[DFT-r2SCAN] Ru2YbSi2 (I4/mmm), neutral V_Yb, 25-atom supercell: mean outward shift of the defect site's first shell of neighbours = -0.002 Å, largest shift of a host atom = 0.012 Å
[DFT-r2SCAN] Sn3AlCa4 (I4/mcm), (101) slab, 5.3 Å thick film: surface energy = 0.76 J/m²
[rVV10] stibnite Sb2S3, Hf_Sb (3-fold site), 1 of 16 replaced: calculated widest gap near the Fermi level = 0.983 eV, calculated gap between filled and empty levels = 0.000 eV [measured: undoped Sb2S3 (orthorhombic stibnite, Pnma): band gap = 1.7 eV (single crystal, optical absorption)]
[SCAN] FeMgPO5 (P1): largest spin moment on one atom = 4.045 μB
[r2SCAN+D3(BJ)] Zn7Ag2Ca3 (R-3m): energy of formation = -0.26 eV per atom
[DFT (LDA)] Ti3ZrTe12 (Cm): density of states within about 0.4 eV of the Fermi level = 0.384 states/eV per atom
[vdW-DF3-opt1] Al2Cu8NiRu (P3m1), Au_Ni, 1 of 4 replaced: density of states within about 0.4 eV of the Fermi level = 0.526 states/eV per atom
[DFT-r2SCAN] RuNb3 (Cmcm), (001) slab, 6.8 Å thick film: mean distance to the nearest neighbour = 2.709 Å, distance between the film's outermost nuclei = 4.636 Å, shortest distance between two atoms = 2.607 Å
[DFT-HSE06] ZnHgSe2, (100)-oriented film, ~11 Å thick ({10-10} of the parent hexagonal lattice), outermost Se replaced by Te: ionization potential = 5.30 eV
[DFT-r2SCAN] Ga3In2P5 (I-4m2), neutral V_Ga (site 2 of 2), 30-atom supercell: mean outward shift of the defect site's first shell of neighbours = 0.018 Å, largest shift of a host atom = 0.060 Å
[DFT-HSE06] Sn4GeSi3 (R3m), neutral V_Si (next to 3 Ge and 1 Si), 32-atom supercell, elemental reference states (remark: doubtful: it includes the strain energy of another functional's geometry): defect formation energy = 2.05 eV
[r2SCAN+SOC] Sc2Ba2Sb2P (I4/mmm), neutral P_Sb, 35-atom supercell, elemental reference states: defect formation energy = 0.35 eV
[DFT-r2SCAN] V3KO8 (P21/m): calculated widest gap near the Fermi level = 2.306 eV, calculated gap between filled and empty levels = 2.306 eV [measured: band gap = 1.91 eV (powder, diffuse reflectance)]
[MACE-MPA-0+D3(BJ) (machine-learned potential)] Sb2TeSeBr2 (Pm): shear modulus (Hill average) = 9.65 GPa, Young's modulus (Hill average) = 24.98 GPa, energy of mixing from SbTeBr and SbSeBr in the P3m1 structure = 4.965 meV/atom, Poisson's ratio (Hill average) = 0.294
[DFT-r2SCAN] Al6CuRu3 (Amm2), (010) slab, 6.5 Å thick film: work function = 4.67 eV
[DFT-HSE06] CdBeSe2 (Pmc21), (110) slab, 13.5 Å thick film: ionization potential = 6.23 eV